Computed values

We ran PBEsol on HgMgSe2 in R3m and found that its total-energy difference E − E_P3m1 is 3.88 meV atom⁻¹.
We ran GFN1-xTB (tight binding) on BP in Fmm2 and found that its average volume per atom is 16.0 Å^3/atom. As measured, BP (F-43m) has a volume of 11.68 Å³/atom (diffraction).